Simulation summary

Within r²SCAN, TiRhCu in C2/c (+4.5% (010) biaxial strain, out-of-plane dimension fixed) (remark: without LO-TO splitting) is found to have a highest optical phonon frequency at Γ of 236 cm-1.

Within GGA-PBEsol, InAl3Sb4 in I-42m (remark: without LO-TO splitting) is found to have a highest optical phonon frequency at Γ of 323 cm-1.

Within GGA-PBEsol, TaB in Cmcm (remark: without LO-TO splitting) is found to have a highest optical phonon frequency at Γ of 613 cm-1.

Within r²SCAN, rhombohedral Zn2HgBeS4 in R3m, rhombohedral (-1.5% [1-100] uniaxial strain) (remark: without LO-TO splitting) is found to have a highest optical phonon frequency at Γ of 598 cm-1.

MoPt$_{5}$ in Cmmm was studied in PET-OMat-S (machine-learned potential) (remark: without LO-TO splitting), where its highest optical phonon frequency at Γ equals 185 cm-1.

Within PET-OMat-S (machine-learned potential), ilmenite-type MnNiO$_{3}$ (remark: without LO-TO splitting) is found to have a highest optical phonon frequency at Γ of 618 cm-1.

Within r²SCAN, zinc-blende CdTe (+2% axial strain in the [001] direction) (remark: without LO-TO splitting) is found to have a highest optical phonon frequency at Γ of 137 cm-1. In experiments on unstrained CdTe (F-43m), the highest zone-centre phonon is 141 cm⁻¹ (Raman scattering).

Within r2SCAN+rVV10, SnGeSeTe in Pmc21 (remark: without LO-TO splitting) is found to have a highest optical phonon frequency at Γ of 201 cm-1.

Within r²SCAN, Ba$_{2}$Cr$_{2}$OSe$_{2}$F$_{2}$ in I4/mmm (remark: not the ground state; without LO-TO splitting) is found to have a highest optical phonon frequency at Γ of 360 cm-1.

SbO$_{2}$At in Cmcm (+2% (001) biaxial strain, out-of-plane dimension fixed) was studied in r2SCAN+D3(BJ) (remark: without LO-TO splitting), where its highest optical phonon frequency at Γ equals 680 cm-1.

Within r²SCAN, AgF in P6$_{3}$/mmc ((0001) biaxial strain, ε = -1.2%) (remark: without LO-TO splitting) is found to have a highest optical phonon frequency at Γ of 347 cm-1.

Mn2Fe3 in Fmmm (at 12 GPa) was studied in GGA-PBEsol (remark: without LO-TO splitting), where its highest optical phonon frequency at Γ equals 346 cm-1.

Within r²SCAN, Sc$_{6}$WO$_{12}$ in R-3 (+1.8% shear, axes [1-100] and [0001]) (remark: without LO-TO splitting) is found to have a highest optical phonon frequency at Γ of 840 cm-1.

Within r²SCAN, MgZrZn in P4/nmm (remark: without LO-TO splitting) is found to have a highest optical phonon frequency at Γ of 243 cm-1.

Within r2SCAN+D3(BJ), Ti3SeS5 in R3 (on the lattice of Zr3SeS5) (remark: without LO-TO splitting) is found to have a highest optical phonon frequency at Γ of 302 cm-1.

InAlN$_{2}$ in P3m1 (+1.5% axial strain in the [0001] direction) was studied in GGA-PBEsol (remark: without LO-TO splitting), where its highest optical phonon frequency at Γ equals 692 cm-1.